At the HSE06 level, the calcium palladium nitride Ca$_{4}$Pd$_{2}$N [#139] shows a density of states within about 0.4 eV of the Fermi level of 0.375 states/eV per atom.

At the PBEsol level, $\mathrm{Ge_{As}}^{0}$ (site 4 of 4) in a sheet of GeAs$_{2}$ (48 atoms per supercell) shows a work function of 4.74 eV.

According to r2SCAN, Cs2NaYCl6 [Fm-3m] has a volume of 30.9 Å³ per atom. In the lab, it shows a volume of 30.97 Å³/atom (diffraction).

At the r²SCAN+rVV10 level, Fe substituting for Ni (site 1 of 5) in TaNi14Ga [P4/mmm] (1 in 28) (remark: doubtful: it includes the strain energy of another functional's geometry) shows a substitution energy of -0.72 eV.

According to PBEsol, the (100) surface plane of magnesium cobalt boride MgCo$_{2}$B$_{2}$ [#139] (film 5.1 angstroms in thickness) has a surface energy of 2.84 J/m².

According to HSE06, the (11$\bar{2}$0) surface plane of lanthanum phosphide La$_{3}$P$_{2}$ [#166] (film 8.3 angstroms in thickness) has a work function of 2.58 eV.

According to AM05, $\mathrm{Ga_{Al}}$ (6-fold site) in calcium aluminum oxide Ca$_{2}$Al$_{2}$O$_{5}$ [#46] (substituted fraction x = 1/8) (remark: doubtful: it includes the strain energy of another functional's geometry) has a substitution energy of 2.94 eV.

According to HSE06, Ta$_{2}$W$_{9}$Mo intermetallic [#164] has a density of states within about 0.4 eV of the Fermi level of 0.314 states/eV per atom.

According to MACE-MPA-0 (machine-learned potential), YRhPO [#129] has a lowest optical phonon at the zone centre (negative if imaginary) of 42.98 cm⁻¹.

According to PBEsol, Mn$_{5}$PtNi$_{6}$ intermetallic [#47] has a density of states within about 0.4 eV of the Fermi level of 0.987 states/eV per atom, a spin polarisation near the Fermi level of 24.70 % and a largest spin moment on one atom of 3.436 μB.

At the r²SCAN+D3(BJ) level, $\mathrm{Br_{Se}}$ (site 6 of 6) in WMo$_{3}$Se$_{6}$Te$_{2}$ [#8] (substituted fraction x = 1/12) shows a substitution energy of 1.13 eV.

According to HSE06, $\mathrm{V_{Ga}}^{0}$ (site 2 of 4) in Sr$_{3}$Ga$_{8}$ intermetallic [#2] (44 atoms per supercell) has a density of states within about 0.4 eV of the Fermi level of 0.338 states/eV per atom.

At the PBEsol level, Ag substituting for Pd in DyPdBi [F-43m] (1 in 8) (remark: doubtful: the cells may be in different spin or electronic states, so their differences needn't come from the stated change) shows a substitution energy of 0.41 eV.

At the r2SCAN level, the (110) surface plane of NiCu$_{3}$ intermetallic [#123] (film 3.5 angstroms in thickness) shows a surface energy of 1.94 J/m².

At the PBEsol level, the (11$\bar{2}$0) surface plane of FeCo$_{2}$Ni$_{2}$ intermetallic [#160] (film 4.9 angstroms in thickness) shows a net moment of 1.54 μB per atom.

At the WC level, $\mathrm{Ir_{Pt}}$ (site 1 of 3) in Fe$_{2}$Co$_{3}$Pt$_{5}$ intermetallic [#123] (20% Ir substitution) shows a density of states within about 0.4 eV of the Fermi level of 1.175 states/eV per atom, a spin polarisation near the Fermi level of -24.38 %, a net spin moment of the cell of 10.5 μB and a largest spin moment on one atom of 2.782 μB.

According to B3PW91, $\mathrm{Mg_{In}}$ (site 1 of 2) in rubidium actinium indium bromide RbAcIn$_{2}$Br$_{6}$ [#146] (substituted fraction x = 1/6) has a calculated widest gap near the Fermi level of 2.140 eV, a calculated gap between filled and empty levels of 1.499 eV, a net spin moment of the cell of 1 μB and a largest spin moment on one atom of 0.181 μB.

According to HSE06, the (11$\bar{2}$0) surface plane of hafnium zirconium titanium nitride HfZr$_{2}$TiN$_{4}$ [#187] (film 4.6 angstroms in thickness) has a calculated band gap of 0.00 eV.

According to r²SCAN+D3(BJ), $\mathrm{V_{In}}^{0}$ (next to 1 Ga, 1 Se and 2 Te) in In$_{3}$GaTe$_{2}$Se$_{2}$ [#6] (32-atom supercell, elemental reference states) has a defect formation energy of 2.37 eV.

According to optPBE-vdW, $\mathrm{I_{Te}}$ (site 1 of 3) in magnesium cadmium telluride MgCd$_{5}$Te$_{6}$ [#115] (substituted fraction x = 1/12) (remark: doubtful: it includes the strain energy of another functional's geometry) has a substitution energy of 0.45 eV.

According to HSEsol, the (100) surface of GaAl2As3 [Cmc21] (12.0 Å film) has a calculated smallest direct gap of 2.328 eV.

According to r²SCAN+SOC, ScHfP2 [I41/amd] has a volume of 18.2 Å³ per atom.

At the PET-OMAD-S (machine-learned potential) level, BaS2 [C2/c] shows an energy of formation of -1.47 eV per atom.

At the PBEsol level, $\mathrm{V_{Co}}^{0}$ in terbium cobalt carbide TbCoC [#131] (24-atom supercell, elemental reference states) shows a defect formation energy of 2.64 eV.